DFT results

Within HISS, Au3 Cd1 Mn1 (No. 11) is found to have a magnetic moment of 0.9 Bohr magnetons per atom. Cr1 O4 Sc1 (No. 141) (moments aligned ferromagnetically) was studied in SCAN, where its magnetic moment equals 0.2 Bohr magnetons per atom. Within LDA (VWN), Fe3 Si1 (No. 225) is found to have a magnetic moment of 1.1 Bohr magnetons per atom. When Fe3 Si1 (Fm-3m) is measured, the saturation moment per atom is 1.15 μB (D0_3, polycrystal, 300 K, MPMS magnetometry). Al1 B2 Fe2 (No. 65) (sheared by +3.6% between the [100] and [001] axes) was studied in PBEsol, where its magnetic moment equals 0.5 Bohr magnetons per atom. Measurements on unstrained Al1 B2 Fe2 (orthorhombic Al1 B2 Fe2 type, Cmmm) find a saturation moment per atom of 0.5 μB (powder, SQUID magnetometry). Fe3 Nb2 Pt3 (No. 47) was studied in MGGAC, where its magnetic moment equals 0.5 Bohr magnetons per atom. Co1 Fe1 Pd6 (No. 123) (-1.5% equibiaxial strain in (001)) was studied in rVV10, where its magnetic moment equals 0.9 Bohr magnetons per atom. Fe2 Mg1 Mn1 N1 (No. 123) (+1% equibiaxial strain in (001)) was studied in LDA, where its magnetic moment equals 0.6 Bohr magnetons per atom. Au3RuF7 (Imm2) was studied in LDA, where its magnetic moment equals 0.2 Bohr magnetons per atom.